First-principles data

| Formula | Symmetry | lab value | Theory | Remark | Result |
|---|---|---|---|---|---|
| kieserite-type FeSO$_{4}$·H$_{2}$O | - | formation enthalpy -1.432 eV/atom (szomolnokite) | rVV10 | - | enthalpy of formation -1.23 eV atom⁻¹ |
| zircon (ZrSiO$_{4}$) | - | a = 6.6, c = 5.98 Å (zircon) | LAK | - | a-axis lattice constant 6.657 Å; c 6.016 Å |
| FeTe2O5Br | P21/c | - | DFT (PBEsol) | - | enthalpy of formation -1.00 eV atom⁻¹ |
| cubic Laves phase NbCr$_{2}$ | - | - | rVV10 | - | magnetic moment 0.00 μ_B/atom |
| hexagonal Ba$_{3}$NiSb$_{2}$O$_{9}$ | P6$_{3}$mc | - | r²SCANh | - | theoretical E$_{gap}$ 2.29 eV |
| alpha-CaSiN$_{2}$ | - | a = 5.123, b = 10.207, c = 14.823 Å (150 K, X-ray diffraction, on the paper's own axes) | SCAN | - | a-axis lattice constant 5.110 Å; unit-cell parameter b 10.175 Å; c 14.764 Å |
| zinc-blende InSb | F-43m | shear modulus 23 GPa (isotropic average), Young's modulus 61.9 GPa (zincblende, isotropic polycrystal average), Poisson's ratio 0.298 (isotropic average of measured elastic constants), C11 67 GPa (zincblende, single crystal, 298 K, adiabatic), C12 36.45 GPa (zincblende) | vdW-DF-cx | - | polycrystalline shear modulus G 19.7 GPa; isotropic modulus of elasticity E 51.0 GPa; effective isotropic Poisson ratio 0.295; stiffness matrix element C11 58.8 GPa; stiffness matrix element C12 33.0 GPa; stiffness matrix element C13 33.0 GPa |
| rock-salt AgCl | Fm-3m | a = 5.549 Å (chlorargyrite, rock salt, 299 K, X-ray diffraction) | hybrid DFT (HSE06) | - | a-axis lattice constant 5.606 Å |
| ottemannite Sn$_{2}$S$_{3}$ | - | a = 8.878, b = 3.751, c = 14.02 Å (diffraction, on the paper's own axes) | r²SCAN+rVV10 | - | a-axis lattice constant 8.974 Å; unit-cell parameter b 3.758 Å; c 14.084 Å |
| triclinic TlInP$_{2}$Se$_{6}$ | P-1 | volume 26.06 Å³/atom (175 K, diffraction) | BLYP | it relaxed far from the starting structure | V/N 38.3 Å³/atom |
| orthorhombic SiP | Cmc21 | a = 3.526, b = 20.563, c = 13.666 Å (293 K, diffraction, on the paper's own axes) | PBE0 | - | a-axis lattice constant 3.515 Å; unit-cell parameter b 20.459 Å; c 15.525 Å |
| 1T-NiTe$_{2}$ | - | volume 22.94 Å³/atom (diffraction) | AM05 | - | V/N 21.8 Å³/atom |
| monoclinic Cs$_{2}$Hg$_{3}$I$_{8}$ | Cm | - | revPBE | it relaxed far from the starting structure | theoretical E$_{g}$ (direct) 1.98 eV |
| tetragonal BaWO$_{4}$ | - | highest zone-centre phonon 925 cm⁻¹ (spontaneous Raman) | RPBE | without LO-TO splitting | ω$_{max}$(Γ) 894 cm⁻¹ |
| Ba5In4Te4S7 | Imm2 | a = 4.376, b = 39.11, c = 7.345 Å (293 K, diffraction, on the paper's own axes) | DFT (PBE) | - | a-axis lattice constant 4.422 Å; unit-cell parameter b 39.708 Å; c 7.468 Å |
| CdI2-type SnSe$_{2}$ | - | volume 25.74 Å³/atom (diffraction) | vdW-DF2 | - | V/N 29.8 Å³/atom |